formula	space group	system	functional	remark	result	measured
Li4Ba2SrCaBi4	C2/m	-	PBEsol	-	computed energy gap 0.16 eV	-
trigonal CoLi$_{9}$Mg$_{2}$O$_{3}$	No. 164	-	PET-OMat-S (machine-learned potential)	-	cell volume per atom 13.3 Å3/atom	-
orthorhombic Ag$_{8}$Au$_{2}$Bi$_{3}$SbSn$_{2}$	No. 42	-	r2SCAN	-	mean nearest-neighbour (NN) distance of bismuth for a coordination number of 12 3.137 Å	-
triclinic magnesium titanate	No. 2	-	MACE-MPA-0 (machine-learned potential)	-	Hill-averaged shear modulus G$_{H}$ 35.87 GPa; Hill-averaged Young's modulus 93.29 GPa; Poisson's ratio (Hill) 0.300; isotropic aggregate V$_{P}$ 6.812 km/s; transverse sound velocity v$_{t}$ of the polycrystalline aggregate 3.639 km/s; θ$_{D}$ from elastic constants 493.7 K	MgTiO3 (R-3): Debye temperature = 687 K (from elastic constants, from the density and sound velocities measured by Liebermann); MgTiO3 (ilmenite structure, R-3): longitudinal speed of sound = 8.38 km/s (polycrystal), transverse speed of sound = 4.49 km/s (polycrystal)
cubic Fe$_{3}$Ga	No. 223	gallium-site silicon, sublattice concentration 1/8	PBEsol	-	a-axis lattice constant 4.517 Å; average distance from the dopant site to its 12 nearest neighbors 2.487 Å; relative change in volume per atom -0.794 %	-
trigonal Al$_{5}$As$_{2}$GaP$_{4}$	No. 156	-	PET-OMat-S (machine-learned potential)	-	bulk modulus 76 GPa	-
hexagonal Al$_{3}$IrMg$_{2}$	No. 194	-	PBEsol	-	D(E) averaged from about 0.4 eV below to about 0.4 eV above E$_{F}$ 0.396 states/eV per atom	-
orthorhombic magnesium orthogermanate	No. 70	(001) face, 5.4-Å-thick slab	HSE06	-	computed smallest valence-to-conduction band gap at the same k-point 4.690 eV	Mg2GeO4 (spinel, Fd-3m): optical gap = 5.1 eV (film, spectroscopic ellipsometry)
cubic AgCaCuY	No. 216	silver-site zinc, sublattice concentration 1/8	HSE06	-	substitution energy E$_{sub}$ -0.05 eV	-
monoclinic FeO$_{3}$Rb$_{3}$	No. 12	oxygen-site fluorine (5-fold site), sublattice concentration 1/12	AM05	doubtful: it includes the strain energy of another functional's geometry	substitution energy E$_{sub}$ -0.89 eV	-
trigonal Ag$_{2}$Al$_{5}$Cu$_{5}$	No. 156	-	WC	-	D(E) averaged from about 0.4 eV below to about 0.4 eV above E$_{F}$ 0.316 states/eV per atom	-
tetragonal CsNbTe$_{4}$Tl$_{2}$	No. 121	(100) face, 20.5-Å-thick slab	PBEsol	-	surface formation energy 0.17 J/m2	-
monoclinic GeO$_{8}$Sc$_{4}$	No. 12	(100) face, 10.1-Å-thick slab	SevenNet-l3i5+D3(BJ) (machine-learned potential)	-	surface formation energy 1.32 J/m2	-
Hf2ZrC2N	P-3m1	(10-10) surface, 5.6 Å film	PBEsol	-	workfunction 4.26 eV	-
orthorhombic HNSr	No. 63	(100) face, 12.9-Å-thick slab	TM	-	surface formation energy 0.52 J/m2	-
tetragonal CoLaPdSb$_{2}$	No. 129	(110) face, 4.5-Å-thick slab	PBEsol	-	workfunction 3.81 eV	-